compound	space group	system	theory	remark	result	expt.
C₆H₁₄AgN₄O₁₂	P1̄, No. 2	-	rVV10	-	DOS within ~0.4 eV of EF 0.106 states/eV per atom	-
intermetallic TiNi₂Zn₃	P4/mmm, No. 123	-	r2SCAN+rVV10	-	DOS within ~0.2 eV of EF 0.666 states/eV per atom	-
Zr₃GeO	Cmcm, No. 63	-	DFT-PBEsol	-	DOS within ~0.2 eV of EF 0.408 states/eV per atom	-
FeCu2Au	R-3m	-	DFT (LDA)	-	net spin moment 0.65 μ_B/atom	-
KAgGe2H6	Pm	-	r2SCAN+rVV10	-	hole effective mass mh* harmonically averaged over directions 0.678 m_e	-
InS (indium monosulfide)	Pnnm, No. 58	+2.25% shear strain between [010] and [100]	DFT-HSE06	-	calculated direct band gap 2.457 eV; median photon energy hν for optical transitions 5.058 eV	unstrained InS (orthorhombic, Pnnm): smallest direct gap = 2.58 eV (single crystal, 10 K, optical absorption)
NaLaSi₂O₆	P4/mmm, No. 123	-	SevenNet-l3i5 (machine-learned potential)	-	VRH shear modulus G 92.07 GPa; E_VRH 234.4 GPa; elastic stiffness c11 226.1 GPa; elastic stiffness c12 141.2 GPa; elastic stiffness c13 147.3 GPa; elastic stiffness c33 223.4 GPa	-
intermetallic ZrCrAl₆	P4/mmm, No. 123	-	DFT-r2SCAN	doubtful	bulk modulus 106 GPa	-
intermetallic Nb₂MoNi	Fm3̄m, No. 225	on the lattice of Nb2MoRu	DFT-PBEsol	-	elastic stiffness c44 71.33 GPa; largest single-site spin moment (m_max) 0.000 μ_B; ν_VRH 0.364; longitudinal wave velocity of the polycrystalline aggregate 5.417 km s⁻¹; polycrystalline shear wave velocity 2.504 km s⁻¹; Debye temperature from elastic wave velocities 334.6 K	-
SnGeSSe	Pm, No. 6	+1.5% shear strain between [100] and [001]	rev-vdW-DF2	-	hole effective mass mh* harmonically averaged over directions 0.279 m_e; strain energy Es 0.305 meV atom⁻¹; shear stress 0.271 GPa	-
Cu₂CdSiTe₄	Aem2, No. 39	-	DFT-PBEsol	-	calculated Eg 0.21 eV	-
GeSeTe	-	2D slab	vdW-DF-cx	-	calculated Eg 0.00 eV	-
NpRh₂Ge₂ (neptunium rhodium germanide)	I4/mmm, No. 139	+3% uniaxial strain along [001]	PBEsol+SOC	-	DOS within ~0.2 eV of EF 1.462 states/eV per atom; largest single-site spin moment (m_max) 3.327 μ_B; largest single-atom μ_orb (magnitude) 3.261 μ_B	-
HgMgSe2	R3m	-	vdW-DF	-	calculated direct band gap 0.357 eV	-
Cd₃AsCl₂Br	Pm, No. 6	-	MACE-MPA-0 (machine-learned potential)	without LO-TO splitting	highest phonon wavenumber at q = 0 (without LO–TO splitting) 235 cm⁻¹	-
Cs₂CaZn₂S₄ (cesium calcium zinc sulfide)	C2/m, No. 12	+2% uniaxial strain along [010]	DFT-r2SCAN	-	strain energy Es 1.932 meV atom⁻¹; tension-positive uniaxial stress 1.142 GPa	-
ZrNb₂WS₈ (zirconium niobium tungsten sulfide)	P3m1, No. 156	-	rev-vdW-DF2	-	V/N 19.7 Å³ per atom	-
intermetallic FeCuNi₅	Imm2, No. 44	-	DFT-PBEsol	-	DOS within ~0.2 eV of EF 1.179 states/eV per atom; spin polarization near the Fermi level -70.71 %; largest single-site spin moment (m_max) 2.630 μ_B	-
AgZn₂GaTe₄ (silver zinc gallium telluride)	I4̄2m, No. 121	-	DFT-r2SCAN	-	a 6.232 Å; cell parameter along the c axis 12.19 Å; crystal density 5.742 g cm⁻³; average distance from each atom to its closest neighbor 2.658 Å	-
Sn₂SiGe₅C₂	Cm, No. 8	+1% biaxial strain in the (001) plane	DFT-r2SCAN	-	a 12.64 Å; b 3.812 Å; cell parameter along the c axis 9.460 Å; crystal density 5.457 g cm⁻³; average distance from each atom to its closest neighbor 2.220 Å; shortest Sn nearest-neighbour distance 2.261 Å	-
LuVPO	Pmma, No. 51	-	HSEsol	-	calculated Eg 1.02 eV	-
intermetallic Ca₂V₂Ni₁₁Pd	I4/mmm, No. 139	at 4 GPa	DFT-PBEsol	-	DOS within ~0.4 eV of EF 0.869 states/eV per atom	-
intermetallic Nb₅WV₄	P4/mmm, No. 123	-	DFT-PBEsol	-	V/N 15.6 Å³ per atom	-
intermetallic MnNi₂Al	P4/mmm, No. 123	-	DFT-r2SCAN	-	lowest optical phonon frequency at Γ (imaginary shown as negative) 195.4 cm⁻¹	-